silicon tetrabromide (space group I-42m), P = 4 GPa
functional: PET-OMAD-S+D3(BJ) (machine-learned potential)
mean atomic volume: 24.7 Å³ per atom
expt.: SiBr4 (P21/c) at ambient pressure: volume 33.91 Å³/atom (147 K, diffraction)

tetragonal rutile vanadium dioxide
functional: PBEsol
mean atomic volume: 9.6 Å³ per atom
expt.: volume 9.77 Å³/atom (diffraction)

Ca$_{2}$PtAuP$_{2}$ (space group P-6m2)
functional: PBEsol
mean atomic volume: 19.9 Å³ per atom

VPbO$_{2}$ (space group R-3m)
functional: CHGNet 0.3.0 (machine-learned potential)
mean atomic volume: 15.0 Å³ per atom

Y$_{3}$AuAg$_{2}$ (space group P-3m1)
functional: r2SCAN
mean atomic volume: 23.5 Å³ per atom

CsPdBr$_{3}$ (space group C2/m)
functional: LDA
mean atomic volume: 32.5 Å³ per atom

VNb$_{3}$ (space group Fm-3m)
functional: MACE-MPA-0 (machine-learned potential)
mean atomic volume: 17.2 Å³ per atom

Au$_{2}$ZnSiS$_{2}$Te$_{2}$ (space group C2)
functional: TM
remark: doubtful: the cell isn't fully relaxed
mean atomic volume: 25.7 Å³ per atom

Cs$_{2}$AgRhF$_{6}$ (space group Fm-3m)
functional: PET-MAD-S 1.6+D3(BJ) (machine-learned potential)
mean atomic volume: 17.1 Å³ per atom

LaCuOS (space group Cmme)
functional: LDA
mean atomic volume: 17.1 Å³ per atom
expt.: LaCuOS (P4/nmm): volume 17.00 Å³/atom (diffraction)

BaMg (space group Fd-3m)
functional: r2SCAN-L
mean atomic volume: 35.7 Å³ per atom

CsSnTlCl$_{6}$ (space group P312)
functional: r2SCAN
mean atomic volume: 37.6 Å³ per atom

In2HfN2 (space group R-3m)
functional: rVV10
mean atomic volume: 18.2 Å³ per atom

BaPtAu$_{4}$ (space group Cmmm)
functional: r2SCAN+D3(BJ)-ATM
mean atomic volume: 21.3 Å³ per atom

HgZnCd$_{2}$SSe$_{3}$ (space group Cm)
functional: Stillinger-Weber (force field)
mean atomic volume: 25.7 Å³ per atom

SrCa$_{2}$SnO (space group P4/mmm)
functional: vdW-DF-cx
mean atomic volume: 23.6 Å³ per atom

γ-TiAl (space group P4/mmm)
functional: r2SCAN
mean atomic volume: 16.1 Å³ per atom

In$_{5}$AlP$_{6}$ (space group P3m1)
functional: GFN1-xTB (tight binding)
mean atomic volume: 25.7 Å³ per atom

W$_{3}$Te$_{5}$O (space group Cm)
functional: rVV10
mean atomic volume: 25.0 Å³ per atom

indium vanadate (space group Pnc2)
functional: mBEEF
mean atomic volume: 11.6 Å³ per atom
expt.: InVO4 (Cmcm): volume 13.53 Å³/atom (diffraction)

LiF (space group Fm-3m), +1.6% biaxial strain in the (110) plane
functional: PET-OMat-S (machine-learned potential)
mean atomic volume: 8.6 Å³ per atom
expt.: unstrained LiF (Fm-3m): volume 8.17 Å³/atom (diffraction)

MoAu$_{5}$ (space group Cmmm)
functional: MACE-MPA-0 (machine-learned potential)
remark: not the ground state
mean atomic volume: 17.7 Å³ per atom

Sn4SSeTe2 (space group R3m, No. 160), P = 3 GPa
functional: r2SCAN
mean atomic volume: 27.4 Å³ per atom

Ta$_{2}$CN (space group P-3m1)
functional: r2SCAN
mean atomic volume: 11.2 Å³ per atom

BaCu$_{2}$As$_{2}$ (space group P4/mmm)
functional: r2SCAN
mean atomic volume: 21.0 Å³ per atom

BaZnOSe (space group P3m1)
functional: PBEsol
mean atomic volume: 22.3 Å³ per atom

MgLa$_{2}$Al (space group Fm-3m)
functional: PET-OMAD-S (machine-learned potential)
mean atomic volume: 27.6 Å³ per atom

laitakarite (Bi$_{4}$Se$_{3}$) (space group R-3m), uniaxial strain ∥ [1-100]: -4.5%
functional: r2SCAN+D3(BJ)-ATM
mean atomic volume: 30.6 Å³ per atom
expt.: unstrained Bi4Se3 (R-3m): volume 30.08 Å³/atom (diffraction)

VGe (space group P2$_{1}$3)
functional: HSE06
mean atomic volume: 14.0 Å³ per atom

Ta$_{2}$Al (space group P6$_{3}$/mmc)
functional: PET-OMat-S (machine-learned potential)
mean atomic volume: 17.3 Å³ per atom

Cs$_{4}$Ca$_{2}$Te$_{3}$S (space group Cm)
functional: PET-OMat-S (machine-learned potential)
mean atomic volume: 48.3 Å³ per atom

AuPbAs (space group P3m1)
functional: HSE12s
mean atomic volume: 24.3 Å³ per atom